| crystal | space group | system | method | remark | result | lab value |
|---|---|---|---|---|---|---|
| Sr2CN2F2 | P-3m1 | - | HSE06 | - | lattice constant a 4.044 Å; unit-cell parameter c 8.361 Å; density 3.552 g/cm3; mean NN distance 1.954 Å; minimum atomic pair distance r_min 1.226 Å | - |
| La4Ni3O8 | I4/mmm | arsenic atom occupying a nickel lattice site (site 2 of 2), 1 out of 6 | r2SCAN | - | lattice constant a 3.994 Å; unit-cell parameter c 26.14 Å; doped-site bond distance d_avg, averaged over the 4 nearest neighbours 2.072 Å; volume change per atom 2.542 % | - |
| PtS | P4_2/mmc | indium atom occupying a platinum lattice site, 1 out of 16 | r2SCAN | - | lattice constant a 3.514 Å; unit-cell parameter c 6.165 Å; doped-site bond distance d_avg, averaged over the 4 nearest neighbours 2.578 Å; volume change per atom 1.924 % | - |
| NbSe2 | P63/mmc | - | r²SCAN+D3(BJ) | - | lattice constant a 3.472 Å; unit-cell parameter c 24.94 Å | a = 3.44, c = 25.24 Å (4H, phase reported at Nb excess x 0.05-0.17) |
| ZnSnSi2O7 | C2/c | - | HSE06 | - | lattice constant a 6.482 Å; b-axis length 8.383 Å; unit-cell parameter c 9.393 Å | - |
| A15 Nb3Ir | - | hafnium atom occupying an iridium lattice site, 1 out of 8 | r2SCAN | - | lattice constant a 5.172 Å; doped-site bond distance d_avg, averaged over the 12 nearest neighbours 2.932 Å; volume change per atom 1.275 % | - |
| Ti5Ta3C4 | R3m | scandium atom occupying a titanium lattice site (site 1 of 3), 1 out of 20 | r2SCAN | - | lattice constant a 6.125 Å; unit-cell parameter c 15.02 Å; doped-site bond distance d_avg, averaged over the 3 nearest neighbours 2.263 Å; volume change per atom 0.806 % | - |
| α-Ta2C | - | cerium atom occupying a tantalum lattice site, 1 out of 18 | PBEsol | - | lattice constant a 3.120 Å; unit-cell parameter c 4.951 Å; doped-site bond distance d_avg, averaged over the 3 nearest neighbours 2.370 Å; volume change per atom 2.269 % | - |
| Ca3GaO | Pm-3m | indium atom occupying a gallium lattice site, 1 out of 8 | r2SCAN | - | lattice constant a 4.786 Å; doped-site bond distance d_avg, averaged over the 12 nearest neighbours 3.410 Å; volume change per atom 0.727 % | - |
| η2-AlCu | - | - | r2SCAN | - | lattice constant a 11.97 Å; b-axis length 4.067 Å; unit-cell parameter c 6.853 Å | - |
| FeCoNiGa | I-4m2 | - | PBEsol | - | lattice constant a 3.697 Å; unit-cell parameter c 6.576 Å | - |
| TaNiGa | I4mm | - | r2SCAN | - | lattice constant a 2.857 Å; unit-cell parameter c 10.25 Å; density 12.28 g/cm3; mean NN distance 2.537 Å; minimum atomic pair distance r_min 2.459 Å | - |
| InGa2AlAs4 | Pmm2 | - | r2SCAN | - | lattice constant a 4.078 Å; b-axis length 4.085 Å; unit-cell parameter c 11.59 Å | - |
| CrRhAs | P-62m | - | r2SCAN | not the ground state | lattice constant a 6.480 Å; unit-cell parameter c 3.720 Å; density 8.463 g/cm3; mean NN distance 2.527 Å; minimum atomic pair distance r_min 2.467 Å | a = 6.384, c = 3.718 Å (diffraction) |
| Nb4AsP3 | Pmm2 | titanium atom occupying a niobium lattice site (site 1 of 6), 1 out of 16 | r2SCAN | - | lattice constant a 3.359 Å; b-axis length 6.731 Å; unit-cell parameter c 11.55 Å; doped-site bond distance d_avg, averaged over the 6 nearest neighbours 2.537 Å; volume change per atom -0.166 % | - |
| In3Ga3Al2P8 | Pmm2 | - | r2SCAN | - | lattice constant a 3.973 Å; b-axis length 7.945 Å; unit-cell parameter c 11.29 Å | - |
| ZnMoO4 | P2_1/c | chromium atom occupying a molybdenum lattice site, 1 out of 4 | PBEsol | - | lattice constant a 5.852 Å; b-axis length 10.13 Å; unit-cell parameter c 11.48 Å; doped-site bond distance d_avg, averaged over the 4 nearest neighbours 1.640 Å; volume change per atom -5.912 % | - |
| 4H-SnS2 | - | copper atom occupying a tin lattice site, 1 out of 8 | r²SCAN+D3(BJ) | - | lattice constant a 3.630 Å; unit-cell parameter c 11.76 Å; doped-site bond distance d_avg, averaged over the 6 nearest neighbours 2.419 Å; volume change per atom -2.912 % | - |
| Hf4Ti3CN6 | R3m | sulfur atom occupying a nitrogen lattice site (site 2 of 6), S doping level: 5.56% | r2SCAN | - | lattice constant a 3.172 Å; unit-cell parameter c 53.78 Å; doped-site bond distance d_avg, averaged over the 6 nearest neighbours 2.454 Å; volume change per atom 2.530 % | - |
| InGa5N5As | Cm | - | r2SCAN | - | lattice constant a 12.56 Å; b-axis length 3.361 Å; unit-cell parameter c 8.077 Å | - |
| RaSrNiWO6 | F-43m | nitrogen atom occupying an oxygen lattice site, 1 out of 24 | r2SCAN | not the ground state | lattice constant a 8.040 Å; doped-site bond distance d_avg, averaged over the 2 nearest neighbours 1.896 Å; volume change per atom -0.312 % | - |
| Hg2Zn2SeTe3 | P-4m2 | indium atom occupying a zinc lattice site, 1 out of 8 | r2SCAN | - | lattice constant a 4.435 Å; unit-cell parameter c 12.60 Å; doped-site bond distance d_avg, averaged over the 4 nearest neighbours 2.783 Å; volume change per atom 2.428 % | - |
| HgGa4P4Se | Cm | - | r2SCAN | - | lattice constant a 6.763 Å; b-axis length 3.905 Å; unit-cell parameter c 16.57 Å | - |
| cubic PdSe2 | - | nickel atom occupying a palladium lattice site, 1 out of 8 | r2SCAN | - | lattice constant a 6.199 Å; doped-site bond distance d_avg, averaged over the 6 nearest neighbours 2.493 Å; volume change per atom -1.835 % | - |